monoclinic ordered Ga0.25Al0.75P0.75Sb0.25 [Cm], P = 4 GPa by PBEsol (remark: without LO-TO splitting) → highest optical phonon frequency at Γ 450 cm⁻¹
trigonal Cl6Cs2InLi [P-3m1], +1.5% [1-100] uniaxial strain by r2SCAN → E_strain 0.496 meV per atom, tension-positive uniaxial stress 0.360 GPa
monoclinic Li4N6Sn2Sr3 [C2/m] by r2SCAN (remark: doubtful) → hole effective mass (harmonic mean over directions) 0.711 mₑ
monoclinic AsSTa [P21/c] by PBEsol → B0 87 GPa
cubic AgF6Te [Fm-3m], biaxially strained by +1.6% in the (111) plane by PBEsol → DOS within ~0.2 eV of EF 0.164 states/eV per atom, E_strain 0.731 meV per atom, mean in-plane stress σ∥ (positive = tensile) 0.384 GPa
tetragonal Mg4O5V [I4/m] by TASK (remark: not the ground state; doubtful) → hole effective mass (harmonic mean over directions) 2.670 mₑ
rhombohedral AuGa2La [R-3m], (0001)-plane biaxial strain: +3%, cell clamped out of plane by HSE06 (remark: without LO-TO splitting) → highest optical phonon frequency at Γ 157 cm⁻¹
CaZn5As4 [P-3m1] by PET-MAD-S 1.6 (machine-learned potential) → volume per atom 19.6 A^3/atom
Ga2N [P63mc] by HSE12 → DOS within ~0.2 eV of EF 0.115 states/eV per atom
hexagonal Hf5Sc [P-62m] by LAK → formation energy from the elements -0.01 eV per atom
YPd2Sn [Fm-3m], at 5 GPa by SOGGA → volume per atom 17.9 A^3/atom; vs experiment: YPd2Sn (Fm-3m) at ambient pressure: volume 18.81 Å³/atom (diffraction)
CsGeFBr2 [P21/m] by PBEsol → hole effective mass (harmonic mean over directions) 1.015 mₑ
tetragonal GeSiSrZn2 [I4mm] by r2SCAN+D3(BJ) → DOS within ~0.2 eV of EF 0.166 states/eV per atom
BeZn2S3 [R3m] by r2SCAN → conduction-band effective mass 0.24 mₑ
orthorhombic AgGa3Sr2 [Pmm2] by mBEEF (remark: doubtful: it includes the strain energy of another functional's geometry) → formation energy from the elements -0.47 eV per atom
trigonal ordered Sn0.5Ge0.5 [P3m1], P = 3 GPa by HSE06 → DOS within ~0.2 eV of EF 0.068 states/eV per atom